compound & symmetry & system & method & remark & result & experiment \\
\hline
orthorhombic Sn3TiO8 & Immm, orthorhombic & -4.5% strain applied along the [100] axis & PET-MAD-S 1.6 (machine-learned potential) & - & energy relative to the unstrained cell 26.64 meV/atom; uniaxial stress, positive in tension -16.50 GPa & - \\
tetragonal ZnSr2N2 & I4/mmm, tetragonal & - & PET-OMAD-S+D3(BJ) (machine-learned potential) & - & volume 17.9 Å³/atom & volume 19.24 Å³/atom (diffraction) \\
orthorhombic VPb2InO6 & Amm2, orthorhombic & in the ScPb2VO6 lattice & DFT-LDA & - & computed band gap 1.99 eV & - \\
trigonal TiAl4C4 & P-3m1, trigonal & +2% strain applied along the [1-100] axis & DFT (PBE) & - & computed band gap 0.00 eV & - \\
CuCdSn2O6 & R3 & - & DFT (PBE) & - & density of states within about 0.2 eV of the Fermi level 0.363 states/eV per atom; spin polarisation near the Fermi level -99.89 %; largest spin moment on one atom 0.616 μB & - \\
tetragonal LiInO & P4/mmm, tetragonal & - & MACE-MPA-0 (machine-learned potential) & - & shear modulus (Hill average) 31.23 GPa; Young's modulus (Hill average) 81.80 GPa; highest zone-centre vibration of the computed cell 362.2 cm⁻¹; Poisson's ratio (Hill average) 0.310; longitudinal speed of sound in a polycrystal 4.494 km/s; transverse speed of sound in a polycrystal 2.359 km/s & - \\
orthorhombic NiFeMn & Fmm2, orthorhombic & - & DFT (PBE) & - & density of states within about 0.4 eV of the Fermi level 1.338 states/eV per atom; largest spin moment on one atom 2.142 μB & - \\
rhombohedral SnSiC2 & R3m, rhombohedral & +1.6% isotropic strain within the (0001) plane & PBE0@PBE & - & computed smallest direct gap 3.727 eV & - \\
monoclinic Sn2CuPdAg4 & Pm, monoclinic & -1.5% isotropic strain within the (001) plane & vdW-DF-C09 & - & density of states within about 0.2 eV of the Fermi level 0.298 states/eV per atom & - \\
tetragonal CdTeMoO6 & P-421m, tetragonal & +1.2% isotropic strain within the (001) plane & PBE+D3(BJ) & - & lattice constant a 5.361 Å; lattice constant c 9.000 Å; density 5.546 g/cm³; mean distance to the nearest neighbour 1.879 Å; shortest distance from Te to its first shell of neighbours 1.912 Å; longest distance from Te to its first shell of neighbours 2.186 Å & unstrained CdTeMoO6 (tetragonal, P-421m): density 5.682 g/cm³ (X-ray density); unstrained CdTeMoO6 (P-421m): a = 5.284, c = 9.059 Å (diffraction) \\
monoclinic NbTaHf2C4 & C2/m, monoclinic & -0.5% isotropic strain within the (001) plane & BLYP & - & density of states within about 0.2 eV of the Fermi level 0.301 states/eV per atom & - \\
Rb3NaMg4F12 & Im-3m & +0.75% biaxial strain in the (111) plane & DFT (PBE) & - & volume 13.8 Å³/atom & - \\
tetragonal Au4Cr & I4/m, tetragonal & +0.5% strain applied along the [100] axis & DFT (PBE) & - & density of states within about 0.2 eV of the Fermi level 0.497 states/eV per atom; spin polarisation near the Fermi level 28.21 %; largest spin moment on one atom 3.562 μB; energy relative to the unstrained cell 0.075 meV/atom; uniaxial stress, positive in tension 0.347 GPa & unstrained Au4Cr (Au4X structure, I4/m): ordered moment 3.2 μB (for Cr, literature magnetic measurement) \\
tetragonal MgNaAs & P4/nmm, tetragonal & +1.5% strain applied along the [001] axis & DFT (PBE) & - & volume 23.6 Å³/atom & unstrained MgNaAs (P4/nmm): volume 23.18 Å³/atom (diffraction) \\
orthorhombic GaInPAs & I212121, orthorhombic & -0.5% strain applied along the [010] axis & DFT (PBEsol) & - & lattice constant a 5.758 Å; lattice constant b 5.723 Å; lattice constant c 11.61 Å; density 5.044 g/cm³; mean distance to the nearest neighbour 2.443 Å; shortest distance from Ga to its first shell of neighbours 2.383 Å & - \\
rhombohedral Ga3InP4 & R3m, rhombohedral & +1.5% isotropic strain within the (0001) plane & HSE06 hybrid DFT & - & computed band gap 1.81 eV & - \\
trigonal Al6P5As & P3m1, trigonal & - & DFT (PBE) & doubtful: it includes the strain energy of another functional's geometry & formation energy -0.61 eV/atom & - \\
monoclinic NiFeP2Br2 & Pm, monoclinic & at 6 GPa & vdW-DF-C09 & - & density of states within about 0.2 eV of the Fermi level 0.527 states/eV per atom & - \\
rhombohedral NbTi3N4 & R-3m, rhombohedral & - & GFN1-xTB (tight binding) & - & volume 8.4 Å³/atom & - \\
monoclinic TaSbO5 & Pm, monoclinic & +1.6% isotropic strain within the (100) plane & DFT (PBE) & - & electron effective mass 0.48 m_e & - \\
Ta & Im-3m & at 2 GPa & DFT (PBEsol) & - & volume 17.5 Å³/atom & Ta (Im-3m) at ambient pressure: volume 18.06 Å³/atom (diffraction) \\
orthorhombic PdPtSi2 & Pmn21, orthorhombic & -3% strain applied along the [100] axis & DFT-LDA & - & density of states within about 0.2 eV of the Fermi level 0.239 states/eV per atom; energy relative to the unstrained cell 5.661 meV/atom; uniaxial stress, positive in tension -3.862 GPa & - \\
monoclinic CuCo2Ru & Cm, monoclinic & - & SevenNet-0 (machine-learned potential) & - & bulk modulus 183 GPa & - \\
Ge2CSe6 & C222 & - & DFT (PBE) & - & formation energy 0.29 eV/atom & - \\